At the DFT-HSE06 level, KFeTiSe$_{3}$ in P2$_{1}$/m, #11 shows a calculated minimum vertical gap between the valence and conduction bands of 1.05 eV. At the DFT-r2SCAN level, CaY$_{3}$Ru$_{2}$ in P4/mmm, #123 shows a first-neighbor distance r(Y–Ru) of 2.88 Å and a shortest Ca–Ca distance of 3.44 Å. At the r2SCAN+rVV10 level, Li$_{2}$AgLaBr$_{6}$ in R3, #146 shows an average Li Bader charge of 0.91 e, an average Ag Bader charge of 0.55 e, an average La Bader charge of 2.02 e and an average Br Bader charge of -0.73 e. At the DFT-HSE06 level, ordered Ag$_{2}$Te$_{0.75}$Se$_{0.25}$ in P1, #1 shows a calculated minimum vertical gap between the valence and conduction bands of 0.72 eV, a calculated band gap including spin-orbit coupling of 0.54 eV and a calculated lowest direct bandgap including spin-orbit interaction of 0.66 eV. At the DFT-r2SCAN level, Ti3PdN in Cmcm shows an interband part of Im ε(ω) at a photon energy of 0.5 eV of 64, an interband part of Im ε(ω) at a photon energy of 0.75 eV of 51, an interband part of Im ε(ω) at a photon energy of 1 eV of 42, an interband part of Im ε(ω) at a photon energy of 1.25 eV of 29, an interband part of Im ε(ω) at a photon energy of 1.5 eV of 29 and an interband part of Im ε(ω) at a photon energy of 2 eV of 22. At the DFT-r2SCAN level, Co$_{2}$MnS$_{4}$ in Imma, #74 shows a bulk modulus B of 85 GPa. At the DFT-r2SCAN level, CeNi$_{4}$Si in Cmmm, #65 shows an abs. cross section per particle volume (small sphere in water, 400–700 nm) of 17 μm²/μm³ and an abs. cross section per particle volume (small sphere in water, 700–1350 nm) of 3.6 μm²/μm³. At the r2SCAN+rVV10 level, La$_{6}$AsP$_{2}$Te$_{3}$ in C2/m, #12 shows an ε$_{1}$ at 633 nm of 6.7 and an imaginary part of the dielectric function at 633 nm of 1.5. According to DFT-r2SCAN, NbV2 in Fd-3m has an interband part of Im ε(ω) at a photon energy of 0.5 eV of 67, an interband part of Im ε(ω) at a photon energy of 0.75 eV of 57, an interband part of Im ε(ω) at a photon energy of 1 eV of 44, an interband part of Im ε(ω) at a photon energy of 1.25 eV of 41, an interband part of Im ε(ω) at a photon energy of 1.5 eV of 40 and an interband part of Im ε(ω) at a photon energy of 2 eV of 40. According to DFT-r2SCAN, MgRh4Sn2 in R-3m has an interband part of Im ε(ω) at a photon energy of 3 eV of 11 and an interband part of Im ε(ω) at a photon energy of 5 eV of 5.4. According to r2SCAN+rVV10, selenium (Se) in C222$_{1}$, #20 has an electron effective mass m* of 0.89 m_e. According to DFT-HSE06, Ca2ZnFeSi4O12 in C2 has a magnitude of the largest Fe magnetic moment within atomic spheres of 3.48 μB. At the DFT-r2SCAN level, BaCaSn in P-62m shows a Ca quadrupolar coupling magnitude of 1.28 MHz and a highest ν$_{NQR}$(Ca) of 0.274 MHz. According to DFT-r2SCAN, La$_{4}$NiCu$_{3}$ in Pm, #6 (remark: metallic, and in good metals electrons carry most of the heat) has a Pugh ratio (K/G) of 5.21, a speed of longitudinal sound waves of 3.08 km/s, a shear-wave speed c$_{s}$ of 1.20 km/s, an average speed of sound of 1.36 km/s, a θ$_{D}$ of 140 K and a minimum lattice thermal conductivity of 0.37 W m-1 K-1. According to DFT-HSE06, trichlorobiphenyl (C$_{12}$H$_{7}$Cl$_{3}$) in Cc, #9 has a calculated energy gap of 4.04 eV. At the DFT-r2SCAN level, Cs$_{2}$SnP$_{4}$O$_{13}$ in P$\bar{1}$, #2 shows a ΔE$_{f}$ of -2.35 eV atom⁻¹. At the DFT-HSE06 level, CaRh4Ga2Si in R-3m shows a calculated energy gap of 0.00 eV. According to DFT-r2SCAN, HfZr$_{2}$Rh$_{4}$As$_{4}$ in Pm, #6 has a calculated band gap including spin-orbit coupling of 0.00 eV. At the r2SCAN+rVV10 level, PbMgIn$_{2}$Br$_{6}$ in R3, #146 shows a calculated energy gap of 3.06 eV. According to r2SCAN+rVV10, C$_{15}$H$_{13}$Cl$_{2}$NOS in P$\bar{1}$, #2 has an energy above the ground-state hull of 274 meV per atom, a cohesive energy (E$_{coh}$) of 4.89 eV atom⁻¹ and a ρ of 1.57 g/cm3. According to DFT-r2SCAN, YMgZr$_{2}$N in P4/mmm, #123 has a highest ν$_{NQR}$(Zr) of 20.6 MHz, an electric field gradient V$_{zz}$ at N of 0.87 ×10²¹ V/m², a η$_{Q}$(N) of 0.00, a N quadrupolar coupling magnitude of 0.428 MHz and a highest ν$_{NQR}$(N) of 0.321 MHz. According to r2SCAN+rVV10, Sr3CaP3 in P213 has an elastic tensor component C$_{11}$ of 92.4 GPa, an elastic tensor component C$_{12}$ of 22.4 GPa and an elastic tensor component C$_{44}$ of 17.7 GPa. According to r2SCAN+rVV10, KNH2SeO3 in P21/c has a mean atomic volume of 13.1 Å³ per atom. In the lab, it shows a volume of 13.79 Å³/atom (298 K, diffraction). At the DFT-HSE06 level, HoCoB5O10 in P21/c (remark: 4f levels left out) shows a calculated energy gap of 5.05 eV. According to DFT-r2SCAN, Ti$_{2}$AgSn in P4/mmm, #123 has an average Ti Bader charge of 1.02 e, an average Ag Bader charge of -1.14 e and an average Sn Bader charge of -0.90 e. According to r2SCAN+U+rVV10, Cs$_{2}$NiCl$_{6}$ in Fm$\bar{3}$m, #225 has a ΔE$_{f}$ of -1.36 eV atom⁻¹. According to r2SCAN+rVV10 shifted to the HSE06 gap, FrYSe$_{2}$ in R$\bar{3}$m, #166 has a lowest photon energy with direct absorption coefficient α$_{dir}$ ≥ 1 μm⁻¹ of 3.14 eV, a calculated optical absorption onset relative to E$_{g}$ of 0.53 eV, a lowest photon energy with direct absorption coefficient α$_{dir}$ ≥ 10 μm⁻¹ of 3.31 eV, a 589 nm absorption coefficient due to k-conserving transitions of 0.00 per μm and a limiting efficiency of a 0.5-micrometre-thick solar cell based on the direct absorption spectrum of 2.8 %. According to DFT-r2SCAN, Sc$_{2}$NiSn$_{6}$ in Cmmm, #65 has an interband part of Im ε(ω) at a photon energy of 0.5 eV of 76, an interband part of Im ε(ω) at a photon energy of 0.75 eV of 52, an interband part of Im ε(ω) at a photon energy of 1 eV of 34, an interband part of Im ε(ω) at a photon energy of 1.25 eV of 37, an interband part of Im ε(ω) at a photon energy of 1.5 eV of 36 and an interband part of Im ε(ω) at a photon energy of 2 eV of 25. At the DFT-r2SCAN level, Hf$_{4}$CuInN$_{2}$ in P$\bar{6}$m2, #187 shows a hyperbolic spectral bandwidth Δ(ħω) of 0.00 eV and a mean ε2 over 800–2500 nm (interband only, no Drude term) of 32. According to r2SCAN+rVV10, PdAuBi$_{4}$ in P2$_{1}$/c, #14 has a plasma frequency of 4.50 eV, an rms Fermi velocity ⟨v_F²⟩^(1/2) of 6.52 ×10⁵ m/s, a bulk resistivity × electron mean free path of 16.7 ×10⁻¹⁶ Ω m², a smallest intraband plasma frequency of 4.45 eV, an ω$_{p}$,max of 4.55 eV and a ρλ product along the best axis of 16.4 ×10⁻¹⁶ Ω m². At the DFT-r2SCAN level, NbNi$_{2}$Cu in Pmmn, #59 shows a mean atomic volume of 12.4 Å³ per atom. According to DFT-r2SCAN, CePm$_{2}$PN$_{5}$ in I4/mcm, #140 (remark: 4f levels left out) has an energy above the ground-state hull of 3 meV per atom and a ρ of 7.47 g/cm3.